Simulation summary

Task: estimate the r2SCAN+SOC result for trigonal MnMgPbBr6 [P-31c, trigonal].
Answer: magnetocrystalline anisotropy coefficient -0.042 MJ/m³ and magnetocrystalline energy -0.069 meV per magnetic atom

Q: What does r2SCAN give for tetragonal Ir4ZrLa2Ge3 [P-4m2, tetragonal]?
A: The stiffness matrix element C11 is 226 GPa, the stiffness matrix element C12 is 118 GPa, the stiffness matrix element C13 is 120 GPa, the stiffness matrix element C33 is 227 GPa, the stiffness matrix element C44 is 49.8 GPa and the stiffness matrix element C66 is 75.9 GPa.

Task: estimate the r2SCAN+SOC result for tetragonal CuMnCaGe2 [I-4m2, tetragonal].
Answer: magnetocrystalline anisotropy coefficient -0.24 MJ/m³ and magnetocrystalline energy -0.14 meV per magnetic atom

Q: What does r2SCAN give for rhombohedral ordered Hf0.5Zr0.5RhSb [R3m, rhombohedral]?
A: The theoretical lowest direct bandgap including spin-orbit interaction is 1.70 eV.

Q: What does r2SCAN give for tetragonal RhV5Ge2 [P-4m2, tetragonal]?
A: The imaginary part of the interband dielectric function at 0.5 eV is 65, the imaginary part of the interband dielectric function at 0.75 eV is 46, the imaginary part of the interband dielectric function at 1 eV is 50, the imaginary part of the interband dielectric function at 1.25 eV is 53, the imaginary part of the interband dielectric function at 1.5 eV is 47 and the imaginary part of the interband dielectric function at 2 eV is 29.

Experiment gives GeO2 (P42/mnm) a volume of 9.22 Å³/atom (diffraction).
Q: What does r2SCAN give for orthorhombic germanium oxide [Pbcn, orthorhombic]?
A: The volume per atom is 9.2 A^3/atom.

Task: estimate the r2SCAN result for orthorhombic AlAu8Ti2 [Immm, orthorhombic].
Answer: avg. Bader charge (Ti) 1.61 e, avg. Bader charge (Au) -0.65 e and avg. Bader charge (Al) 1.99 e

Q: What does r2SCAN give for trigonal Ti4CSb2P [P-3m1, trigonal]?
A: The imaginary part of the interband dielectric function at 0.5 eV is 48, the imaginary part of the interband dielectric function at 0.75 eV is 39, the imaginary part of the interband dielectric function at 1 eV is 38, the imaginary part of the interband dielectric function at 1.25 eV is 36, the imaginary part of the interband dielectric function at 1.5 eV is 28 and the imaginary part of the interband dielectric function at 2 eV is 16.

Task: estimate the r2SCAN+rVV10 result for tetragonal PdSr4 [I4/mmm, tetragonal].
Answer: mean Bader atomic volume of strontium 41.3 Å³ and mean Bader atomic volume of palladium 61.0 Å³

Q: What does r2SCAN give for cubic ZnRhSc4 [F-43m, cubic]?
A: The avg. Bader charge (Sc) is 1.18 e, the avg. Bader charge (Rh) is -2.69 e and the avg. Bader charge (Zn) is -1.69 e.

Task: estimate the r2SCAN result for tetragonal In4Zn3AgLa2 [P-4m2, tetragonal].
Answer: avg. Bader charge (La) 1.48 e, avg. Bader charge (Ag) -0.62 e, avg. Bader charge (Zn) -0.37 e and avg. Bader charge (In) -0.31 e

Q: What does r2SCAN+rVV10 give for C13H12Cl2N4OPb [P-1]?
A: The average electron effective mass is 3.10 mₑ.